Simulation summary

We ran optB88-vdW on a two-dimensional structure of 2H-WS2 (thickness of 4 layers) and found that its calculated band gap is 1.15 eV. In the lab, WS2 (2H, P63/mmc) shows an optical gap of 1.99 eV (monolayer, film, photoluminescence).

We ran LDA on CoAl7 (110) in P2/m, No. 10 (12.1 Å thin film) and found that its calculated band gap is 0.00 eV.

When a (110) film of LiCl (about 7 Å thick) is calculated with PBEsol, the calculated band gap is 5.17 eV.

When the (010) surface of In3P2Sb in Imm2 (12.9 Å film) is calculated with HSE06, the calculated band gap is 1.15 eV.

When the (11-20) surface of Al4P3As in R3m (5.9 Å film) is calculated with PBE, the calculated band gap is 0.38 eV.

When zinc blende BeS in F-43m, No. 216 is calculated with HSE06, the calculated band gap is 4.12 eV. In the lab, BeS (F-43m) shows a band gap of 5.5 eV.

When AlInO3 (10-10) in P6_3/mmc, No. 194 (11.4 Å thin film) is calculated with r²SCAN, the calculated band gap is 1.84 eV.

We ran PBE+D3(BJ) on a two-dimensional structure of ordered CuSe0.5Te0.5 in Pmm2, No. 25 (layer count 1) and found that its calculated band gap is 0.00 eV.

We ran HSE06+D3(BJ) on alpha-quartz SiO2 and found that its calculated band gap is 7.67 eV. As measured, SiO2 (P3121) has a band gap of 9.0 eV (quartz, approximate).

When V2RuCoGe2 (100) in Pmn2_1, No. 31 (9.4 Å thin film) is calculated with PBEsol, the calculated band gap is 0.00 eV.

We ran r²SCAN0 on BaNaCuO2 in C2/c and found that its calculated band gap is 4.29 eV.

When the (11-20) surface of GeSi3 in P3m1 (5.8 Å film, hydrogen-capped) is calculated with PBE0@PBE, the calculated band gap is 3.53 eV.

We ran HSE06 on 2H-AlN (10-10) (10.8 Å thin film) and found that its calculated band gap is 3.86 eV. As measured, bulk AlN (adamantine, P63mc) has a band gap of 6.2 eV (300 K).

When Li2TaNbO6 in C2 is calculated with r²SCAN, the calculated band gap is 4.25 eV.

When B1 SrO (001) (10.3 Å thin film) is calculated with HSE06@PBE, the calculated band gap is 3.79 eV. When bulk SrO (Fm-3m) is measured, the band gap is 5.8 eV.

We ran r²SCAN0 on Tl3VSe2S2 in Fmm2, No. 42 and found that its calculated band gap is 2.84 eV.

When Ga2AlP3 (100) in I-4m2, No. 119 (7.7 Å thin film) is calculated with PBE+D3, the calculated band gap is 1.26 eV.

We ran HSE06@PBE on a sheet of In2SeS in P-3m1 (4 layers) and found that its calculated band gap is 1.48 eV.

We ran PBE on the (010) surface of GeSi2C2Sn in Cm (6.9 Å film) and found that its calculated band gap is 0.26 eV.

We ran WC on D022-TiGa3 in I4/mmm and found that its calculated band gap is 0.00 eV. Experimentally, TiGa3 (I4/mmm) has a band gap of 0 eV (tetragonal, a metal, no gap).

We ran r²SCAN+rVV10 on a two-dimensional structure of CdI2-type HfS2 (thickness of 2 layers) and found that its calculated band gap is 1.46 eV. In experiments on bulk HfS2 (P-3m1), the band gap is 1.96 eV (indirect).

When Bi5SbTe5Se in P3m1 is calculated with LDA, the calculated band gap is 0.00 eV.

When CsSbO2 (001) in C2/c, No. 15 (9.4 Å thin film) is calculated with HSE06@PBE, the calculated band gap is 3.49 eV.

We ran r²SCAN on Nb2WCN2 (11-20) in P3m1, No. 156 (5.9 Å thin film) and found that its calculated band gap is 0.00 eV.